Ca₂ZrTiO₆ (Pmm2) was studied in rigid-ion Morse (force field) (remark: doubtful: it relaxed to a cell whose proportions differ from the given one's by over 8%), where its Voigt–Reuss–Hill shear modulus equals 83.83 GPa, its VRH Young's modulus equals 213.4 GPa, its polycrystalline Poisson's ratio ν (Hill average) equals 0.273, its polycrystalline longitudinal sound velocity equals 8.123 km s⁻¹, its transverse wave speed c_T in a polycrystalline solid equals 4.539 km s⁻¹ and its θ_D^el equals 642.0 K.
Within WC, cubic ZrO₂ (Fm-3m) (P = 5 GPa) is found to have a direction-averaged hole mass m_h (harmonic mean) of 0.705 m0.
Within DFT (PBEsol), Cd₂Sn₂S₃Se (P1) (in the unit cell of Pb₂Sn₂S₃Se) is found to have a calculated E_g (direct) of 0.768 eV.
Within WC, TiWGe2 (Pmm2) is found to have an E_form of -0.16 eV atom⁻¹.
Within DFT (PBE), Fe₃C (Cmcm) (P = 6 GPa) is found to have a V/N of 9.1 Å³/atom. Measurements on Fe3C (Pnma) at ambient pressure find a volume of 9.67 Å³/atom (140 K, diffraction).
Within DFT (PBE), BaSr2Sn3O9 (Cmmm) is found to have an E_form of -2.18 eV atom⁻¹.
ordered Mg₃P₀.₅As₁.₅ (R-3m) was studied in DFT (r2SCAN), where its E_form equals -0.62 eV atom⁻¹.
Within rev-vdW-DF2, CdSiSe₂ (P-6m2) is found to have a V/N of 26.3 Å³/atom.
Within HSEsol, Ba₂SnTiO₆ (P4mm) is found to have a calculated E_g (direct) of 4.167 eV.
In₂AlAs₂Sb (P3m1) (-2.4% equibiaxial strain in (0001), other strain components zero) was studied in DFT (r2SCAN), where its ΔE vs. the undeformed cell equals 14.61 meV atom⁻¹ and its average in-plane normal stress (+ tensile, − compressive) equals -3.568 GPa.
InAlPAs (P3m1) ((0001) in-plane biaxial strain of -1%) was studied in GW (G₀W₀@PBE), where its calculated E_g equals 1.98 eV.
Within RPBE, Na6PBi (P-6m2) (+0.75% biaxial strain in the (0001) plane) is found to have a ΔE vs. the undeformed cell of 0.467 meV atom⁻¹ and an average in-plane normal stress (+ tensile, − compressive) of 0.360 GPa.
Within DFT (r2SCAN), Sn₂Ge₂SeS₂Te (P1) is found to have a calculated E_g of 0.39 eV.
Cd₅Sn (R32) ((0001) in-plane biaxial strain of +1%) was studied in DFT (PBE), where its V/N equals 24.0 Å³/atom.
Pd₃Ga₂AlI₂ (I-4m2) was studied in PBE+D3(BJ), where its near-Fermi-level density of states (DOS, window half-width ≈ 0.2 eV) equals 0.297 states/eV per atom.
Within DFT-LDA, a two-dimensional crystal of ordered In₀.₅Ga₀.₅Te (remark: doubtful) is found to have a valence band maximum below the vacuum level of 5.39 eV.
Within PET-OMat-S (machine-learned potential), Sn3P4 (P63/m) is found to have a Voigt–Reuss–Hill shear modulus of 13.84 GPa, a VRH Young's modulus of 36.77 GPa, a C11 of 53.88 GPa, a C12 of 33.13 GPa, a C13 of 21.56 GPa and a C33 of 61.41 GPa.
Within DFT-LDA, CsRb₃I₂Br₂ (I4/mmm) is found to have a conduction-band effective mass of 0.33 m0.
OsRuAs4 (P2/m) was studied in DFT (PBE), where its V/N equals 17.3 Å³/atom.
Within DFT-LDA, Zn₂SnGeO₆ (R3) (-1% uniaxial deformation along [0001]) is found to have a conduction-band effective mass of 0.22 m0.
Zn₄SiIBr₃ (P-43m) was studied in DFT-LDA, where its ρ equals 4.478 g cm⁻³, its avg. NN distance r_NN equals 2.631 angstrom, its unit-cell parameter a equals 6.243 angstrom and its avg. NN distance at the Zn site (5 neighbors) equals 2.754 angstrom.
Within PET-OMAD-S (machine-learned potential), TaTi₂NbSi₈ (Amm2) is found to have a Voigt–Reuss–Hill shear modulus of 88.89 GPa and a VRH Young's modulus of 221.7 GPa.
Within DFT (PBEsol), In4SeS3 (Pm) is found to have a V/N of 23.7 Å³/atom.
Within DFT (PBEsol), Au8O3S (P-42m) (+1.6% biaxial strain in the (001) plane) is found to have a unit-cell parameter a of 4.857 angstrom, a c lattice constant of 9.496 angstrom, a ρ of 12.27 g cm⁻³, an avg. NN distance r_NN of 2.059 angstrom, a shortest S nearest-neighbour distance of 2.223 angstrom and a largest S–ligand distance in the first coordination shell of 2.223 angstrom.
Sb₂B₃N₅ (R3m) (in the unit cell of In₂B₃N₅) was studied in rSCAN, where its near-Fermi-level density of states (DOS, window half-width ≈ 0.2 eV) equals 0.179 states/eV per atom.
Within PBE+D3(BJ), InSbTe3 (Cm) is found to have a V/N of 30.8 Å³/atom.
Sn₂F₃I (Cmcm) was studied in r2SCAN+D3(BJ), where its direction-averaged hole mass m_h (harmonic mean) equals 0.567 m0.
CrTiNbN3 (P-3m1) (P-3m1 order with 33% unlike pairs) was studied in DFT (PBEsol), where its near-Fermi-level density of states (DOS, window half-width ≈ 0.4 eV) equals 0.445 states/eV per atom, its near-E_F spin polarization equals 3.19 %, its largest atomic spin magnetic moment equals 2.269 μB and its total energy with respect to the P3m1-ordered phase equals -1.048 meV atom⁻¹.
MoNb2CN2 (P3m1) was studied in PET-OMAD-S (machine-learned potential), where its V/N equals 10.5 Å³/atom.
TlGaSeTe (Fmmm) was studied in DFT (PBEsol), where its V/N equals 27.6 Å³/atom.
Within DFT (PBEsol), CsPbBr2I (Amm2) is found to have a wavenumber of the lowest-lying optical phonon at the Brillouin zone centre (negative if imaginary) of -26.76 cm-1.
ScTlS₂ (P6₃/mmc) (under +5.4% shear between [0001] and [1-100]) was studied in SevenNet-0 (machine-learned potential), where its ΔE vs. the undeformed cell equals 2.555 meV atom⁻¹ and its σ_shear equals 0.629 GPa.